Simulation summary

According to PET-OMAD-S+D3(BJ) (machine-learned potential), Be2SSe (I-42d) (-0.8% uniaxial strain along [100]) has a mean lattice thermal conductivity at 300 K of 68.10 W/(m K), a lattice thermal conductivity across the c axis at 300 K of 67.63 W/(m K), a lattice thermal conductivity along the c axis at 300 K of 69.04 W/(m K) and a mean lattice thermal conductivity at 300 K with a single isotope of each element of 89.49 W/(m K).
According to r2SCAN, Mg2HgZn2Te5 (R3m) has a formation energy of -0.66 eV/atom.
According to r2SCAN, ScIn2AlN4 (R-3m) (+1.2% biaxial strain in the (0001) plane) has a volume of 11.5 Å³/atom.
At the AK13 level, InAl5P3Sb3 (P3m1, #156) shows a hole mass (harmonic mean over directions) of 0.318 m_e.
According to LDA, Pd2Ga3 (P-3m1, #164) has a volume of 15.7 Å³/atom.
According to PBEsol, LiCu3 (Pm-3m, #221) (shear strain of +3.6% between the [110] and [001] directions) (remark: doubtful) has a density of states within about 0.2 eV of the Fermi level of 0.340 states/eV per atom and a mean Fermi velocity of 7.363 10⁵ m/s.
According to MACE-MPA-0 (machine-learned potential), Sr2Cu2TiSe5 (C2/m, #12) has a formation energy of -1.18 eV/atom.
At the PBEsol level, BaSr3Pd (Pm-3m) shows a shear modulus (Hill average) of 10.95 GPa, a Young's modulus (Hill average) of 27.80 GPa, an elastic constant C11 of 37.93 GPa, an elastic constant C12 of 11.21 GPa, an elastic constant C44 of 9.58 GPa and a Drude plasma energy (mean over directions) of 2.698 eV.
At the HSE06 level, delafossite InCuO2 (R-3m) shows a calculated band gap of 1.68 eV.
At the PBEsol level, InGa3P3Sb (P3m1, #156) (-0.8% isotropic strain within the (11-20) plane) (remark: without LO-TO splitting) shows a highest zone-center phonon of 367 cm-1.
At the rigid-ion Morse (force field) level, MnSiO3 (R-3, #148) shows a volume of 9.8 Å³/atom. In experiments on MnSiO3 (P-1), the volume is 11.50 Å³/atom (diffraction).
At the r2SCAN level, BeCdO2 (I-42d, #122) (at 3 gigapascals) shows a calculated smallest direct gap of 2.063 eV.
At the HSE06 level, PbSnSSe (P21/m, #11) (remark: doubtful) shows a hole mass (harmonic mean over directions) of 0.157 m_e.
According to rVV10, In2Ga2STe3 (P3m1, #156) has a shear modulus (Hill average) of 13.55 GPa, a Young's modulus (Hill average) of 34.80 GPa, an elastic constant C11 of 60.52 GPa, an elastic constant C12 of 19.01 GPa, an elastic constant C13 of 13.27 GPa and an elastic constant C33 of 37.53 GPa.
At the HSE06 level, B5N2P2As (I-4m2, #119) (-1% uniaxial deformation along [001]) shows a lattice constant a of 2.996 Å, a lattice constant c of 21.05 Å, a density of 3.849 g/cm³, a mean distance to the nearest neighbour of 1.790 Å, a shortest distance from As to its first shell of neighbours of 1.970 Å and a longest distance from As to its first shell of neighbours of 1.970 Å.
According to HSEsol, Hf2Sn (Cmmm) (+2% biaxial strain in the (100) plane, other dimensions held) has a calculated band gap of 0.00 eV.
At the PBEsol level, Ir2CdGa (P4/mmm, #123) shows an elastic Debye temperature of 295.2 K.
At the HSE06 level, CaNb2O6 (C2/m, #12) shows a formation energy of -3.03 eV/atom. In experiments on CaNb2O6 (Pbcn), the formation enthalpy is -2675.2 kJ/mol (298 K).
According to HSE06, AgInGa4Te2S2Se4 (P2, #3) has a mean distance from S to its 3 nearest neighbours of 2.418 Å and a mean distance from Te to its 3 nearest neighbours of 2.702 Å.
At the r²SCAN+rVV10 level, Ag2ZnSiTe4 (I-42m, #121) shows a formation energy of -0.16 eV/atom.
At the MACE-MPA-0 (machine-learned potential) level, WPd4 (I4/m, #87) shows a volume of 15.2 Å³/atom.
According to PET-MAD-S 1.6 (machine-learned potential), Ba2N2Br (C2/c, #15) has a lowest optical phonon at the zone centre (negative if imaginary) of 64.78 cm⁻¹.
At the LAK level, Ga4In2PSb5 (P3m1, #156) (+2.4% isotropic strain within the (11-20) plane) shows a calculated band gap of 0.00 eV.
At the PBEsol level, CsRbAgSb (Ama2) (+3% biaxial strain in the (001) plane, other dimensions held) shows an energy relative to the unstrained cell of 8.094 meV/atom and a mean in-plane stress, positive in tension of 1.046 GPa.
According to r2SCAN, BaMg3S4 (P63/mmc, #194) has an electron effective mass of 0.99 m_e.
According to HSE06, FrLuO2 (P63/mmc, #194) has a formation energy of -2.56 eV/atom.
At the PBEsol level, HgZn3S3Te (P3m1) shows a volume of 22.5 Å³/atom.
According to PET-OMat-S (machine-learned potential), BaBi2S4 (Cmcm, #63) has a formation energy of -0.87 eV/atom.
At the LDA level, Mo2GeSi3 (Amm2) shows a density of states within about 0.2 eV of the Fermi level of 0.101 states/eV per atom.
According to HSE06, Hf2ZrIr6Pt3 (C2/m, #12) (+1.5% isotropic strain within the (001) plane) has a volume of 15.7 Å³/atom.
At the r2SCAN level, InGa2AlN2As2 (Cm, #8) shows a density of 5.584 g/cm³, a mean distance to the nearest neighbour of 2.099 Å, a lattice constant a of 12.28 Å, a lattice constant b of 3.599 Å, a lattice constant c of 6.334 Å and a β of the conventional cell of 102.7 °.
At the r2SCAN level, AgAl2AsSe2 (I-4m2, #119) shows an electron effective mass of 0.19 m_e.